{"compound": "BaPtHgGa2", "space_group": "I-4m2, #119", "method": "HSE06", "theoretical E_gap [eV]": 0.00}
{"compound": "BaSrAl2F10", "space_group": "Imm2, #44", "method": "WC", "theoretical lowest direct band-gap energy E_dir [eV]": 5.540}
{"compound": "CaCoNiGe2", "space_group": "P42/mmc, #131", "method": "LDA", "theoretical E_gap [eV]": 0.00}
{"compound": "C4H12Al2B12Cl12", "space_group": "P21/c, #14", "system": "under 1 GPa pressure", "method": "r²SCAN+D4", "volume per atom [Å³/atom]": 14.2, "measured": "C4H12Al2B12Cl12 (P21/c) at ambient pressure: volume 15.47 Å³/atom (100 K, diffraction)"}
{"compound": "NiGeO3", "space_group": "R-3, #148", "system": "R-3 chemical order, 62% hetero-pairs", "method": "PET-OMat-S (machine-learned potential)", "remark": "not the ground state", "volume per atom [Å³/atom]": 10.2}
{"compound": "YMnC2", "space_group": "Cmcm", "system": "spins parallel", "method": "HSE06", "density of states N(E) averaged over approximately EF ± 0.4 eV [states/eV per atom]": 0.143, "spin polarization around the Fermi energy [%]": -32.97, "maximum atom-resolved spin moment [μB]": 2.149}
{"compound": "FeNi5Pt", "space_group": "Imm2, #44", "method": "BLYP", "net spin moment [Bohr magnetons per atom]": 0.89}
{"compound": "Nb2VSe4Te2", "space_group": "P3m1, #156", "method": "PBEsol+DMFT", "long-time d-shell moment in the paramagnet (maximum over sites) [μB]": 0.766, "max. d-shell μ_inst [μB]": 1.998, "quasiparticle mass enhancement": 1.458}
{"compound": "CdSc4Ir2", "space_group": "R-3m, #166", "method": "PBEsol", "volume per atom [Å³/atom]": 19.3}
{"compound": "Pt3Si4", "space_group": "C2/m, #12", "method": "OFR2", "remark": "doubtful: it includes the strain energy of another functional's geometry", "E_form [eV/atom]": -0.52}
{"compound": "SiO2", "space_group": "Cc, #9", "system": "[010], [001] shear strain component = +1.5%", "method": "HSE06", "effective mass of electrons [m₀]": 0.57, "measured": "SiO2 (amorphous): electron mass 0.5 m_e (film, tunnelling effective mass, thermally grown thin oxide, Fowler-Nordheim tunnelling)"}
{"compound": "CaMgMn4O10", "space_group": "Amm2, #38", "method": "PBEsol+DMFT", "remark": "not the ground state", "theoretical E_gap [eV]": 1.25}
{"compound": "KAgO2", "space_group": "Cmcm, #63", "method": "r²SCAN", "volume per atom [Å³/atom]": 18.6}
{"compound": "Hf2SnS2Se4", "space_group": "P3m1, #156", "method": "PET-OMat-S+D3(BJ) (machine-learned potential)", "volume per atom [Å³/atom]": 23.8}
{"compound": "Sr3CaZr4O12", "space_group": "P-42m", "method": "SevenNet-l3i5 (machine-learned potential)", "volume per atom [Å³/atom]": 14.2}
{"compound": "Ca3Mg2Ge4", "space_group": "C2/m, #12", "method": "PBEsol", "density of states N(E) averaged over approximately EF ± 0.2 eV [states/eV per atom]": 0.288}